With PBEsol, we obtain for Ru₃Si₂ (ruthenium silicide) in P6̄m2 a density of states within about 0.2 eV of the Fermi level of 1.013 states/eV per atom. Calculations on FeBrI in R3m with rev-vdW-DF2 yield a formation energy of -0.48 eV per atom. Experiment gives MgSiN2 (Pna21) a bulk modulus of 184 GPa (powder). With LDA, we obtain for MgSiN₂ in R3m a bulk modulus of 168 GPa. Calculations on CoNiGeSi in Pm ((001) biaxial strain, ε = +2%) with PET-OMat-S (machine-learned potential) yield an energy relative to the unstrained cell of 7.208 meV/atom and a mean in-plane stress, positive in tension of 4.441 GPa. Calculations on WNbO4 in Cmmm (+3% biaxial strain in the (001) plane) with PBEsol (remark: without LO-TO splitting) yield a highest zone-center phonon frequency of 615 cm⁻¹. Calculations on SnGe₉Si₂ in P3m1 with PBEsol yield a lattice constant a of 4.021 Å, a lattice constant c of 19.94 Å, a density of 4.929 g/cm³, a mean distance to the nearest neighbour of 2.453 Å, a shortest distance from Ge to its first shell of neighbours of 2.421 Å and a longest distance from Ge to its first shell of neighbours of 2.641 Å. Calculations on Ga₅AlN₅P in Cm with PET-OMat-S (machine-learned potential) yield a volume of 12.9 Å³ per atom. With CHGNet 0.3.0 (machine-learned potential), we obtain for orthorhombic BiNiO3 in Pnma (+3% biaxial strain in the (001) plane) an energy relative to the unstrained cell of 10.84 meV/atom and a mean in-plane stress, positive in tension of 4.381 GPa. Calculations on Pb₂ZrTiO₆ (lead zirconium titanium oxide) in P4/mmm (relaxed from Cmmm) with PBE yield an energy relative to the P4/mmm structure of 0.00 meV/atom. Calculations on HgZn3Te4 in P3m1 (+3% biaxial strain in the (11-20) plane, other dimensions held) with PBEsol (remark: doubtful: the gap is so narrow that the bands may be crossed or inverted) yield a calculated band gap of 0.05 eV. Experiment gives Bi2SeTe2 (kawazulite, rhombohedral tetradymite-type, R-3m) a band gap of 0.3 eV (single crystal, 295 K, infrared reflectance with Kramers-Kronig analysis). With r2SCAN0, we obtain for Bi₂SeTe₂ in R3m a calculated smallest direct gap of 1.485 eV. Measurements on NbN (Fm-3m) find a volume of 10.52 Å³/atom (diffraction). With CHGNet 0.3.0 (machine-learned potential), we obtain for NbN in P63mc (remark: doubtful: it relaxed to a cell whose proportions differ from the given one's by over 8%) a volume of 13.3 Å³ per atom. Calculations on the Zr-Ir-Zn compound ZrIr₄Zn in F4̄3m (at a pressure of 6 GPa) with PBE yield a density of states within about 0.2 eV of the Fermi level of 0.758 states/eV per atom. When PbNb0.5Fe0.5O3 (alloy, rhombohedral perovskite, R3m) is measured, the density is 8.47 g/cm³ (ceramic, 298 K, X-ray density, X-ray diffraction). Calculations on Pb₂FeNbO₆ (lead iron niobium oxide) in P4/mmm with PBEsol yield a density of 8.773 g/cm³, a mean distance to the nearest neighbour of 2.108 Å, a lattice constant a of 3.950 Å and a mean distance from the Pb site to its 12 nearest neighbours of 2.813 Å. Calculations on BaSrMn₂O₆ (barium strontium manganese oxide) in P6₃/mmc with HSEsol (remark: not the ground state) yield a calculated band gap of 2.40 eV. Calculations on PbSnSeTe in P4/mmm ((001) biaxial strain, ε = +1.5%) with PBE yield an energy relative to the unstrained cell of 4.611 meV/atom and a mean in-plane stress, positive in tension of 1.591 GPa. Calculations on ScAlN₂ (scandium aluminum nitride) in P3̄m1 ((0001) biaxial strain, ε = +1.5%) with PBE0 yield a calculated band gap of 2.01 eV. Calculations on β-Si₃N₄ in P6₃/m (P63 starting geometry) with PBEsol yield an energy relative to the P63/m structure of 0.00 meV/atom. With PBEsol, we obtain for HfTiGe₂ (hafnium titanium germanide) in Pmma ((001) biaxial strain, ε = +2.4%) a lattice constant a of 7.730 Å, a lattice constant b of 3.881 Å, a lattice constant c of 4.561 Å, a density of 9.021 g/cm³, a mean distance to the nearest neighbour of 2.739 Å and a shortest distance from Ge to its first shell of neighbours of 2.739 Å. With PBEsol, we obtain for the Ag-Cu-Al compound AgCuAl₂ in P6̄m2 ((0001) biaxial strain, ε = -1%) a lattice constant a of 2.821 Å, a lattice constant c of 8.438 Å, a density of 6.435 g/cm³, a mean distance to the nearest neighbour of 2.609 Å, a shortest distance from Ag to its first shell of neighbours of 2.781 Å and a longest distance from Ag to its first shell of neighbours of 2.821 Å. With PBEsol, we obtain for TaAl5 in R-3c (+1.5% uniaxial strain along [0001]) (remark: doubtful) an energy relative to the unstrained cell of 2.752 meV/atom. With PBEsol, we obtain for KNa₂AuO₂ (potassium sodium gold oxide) in I4mm an elastic constant C11 of 73.58 GPa, an elastic constant C12 of 16.46 GPa, an elastic constant C13 of 35.26 GPa, an elastic constant C33 of 52.91 GPa and an elastic constant C44 of -0.34 GPa. With PBEsol, we obtain for CoNiSi₄ (cobalt nickel silicide) in R3̄m a lattice constant a of 3.768 Å, a lattice constant c of 18.50 Å, a density of 5.034 g/cm³ and a mean distance to the nearest neighbour of 2.290 Å. With PBE, we obtain for MgCdSiGeO₆ in R3 a mean electron effective mass of 0.31 electron masses. Calculations on Ba₂ZrTiO₆ (barium zirconium titanium oxide) in P4/mmm (+1.6% uniaxial strain parallel to [001]) with PBE yield a mean transverse strain of -0.371 %. Calculations on the Ru-Ni-Cu-Al compound RuNiCuAl₃ in Amm2 with PET-OMat-S (machine-learned potential) yield a formation energy of -0.55 eV per atom. With r2SCAN+D3(BJ)-ATM, we obtain for La₂YAl₃O₉ (lanthanum yttrium aluminum oxide) in P3̄m1 a lowest optical phonon at the zone centre (negative if imaginary) of -164.1 cm⁻¹. Calculations on the Mn-Ni-Zn compound MnNi₂Zn in Pmmm (+1.5% [010]/[100] shear strain) with r2SCAN+rVV10 yield a density of states within about 0.2 eV of the Fermi level of 0.358 states/eV per atom, a mean Fermi velocity of 5.792 10⁵ m/s, a spin polarisation near the Fermi level of -0.53 % and a largest spin moment on one atom of 3.726 μB. With PET-OMat-S (machine-learned potential), we obtain for Na₂Sb₂TeSe₃ in Pm ((001) biaxial strain, ε = -3%) a volume of 27.1 Å³ per atom. Calculations on Cs₂PbSnBr₆ (cesium lead tin bromide) in P4/mmm with r2SCAN yield a calculated band gap of 1.33 eV. Calculations on SrCaCu2O4 in P4/mmm with MACE-MPA-0 (machine-learned potential) yield a bulk modulus of 113 GPa. With r2SCAN, we obtain for KLaZr2O6 in I-42m (-3.6% biaxial strain in the (001) plane) a mean electron effective mass of 1.10 electron masses.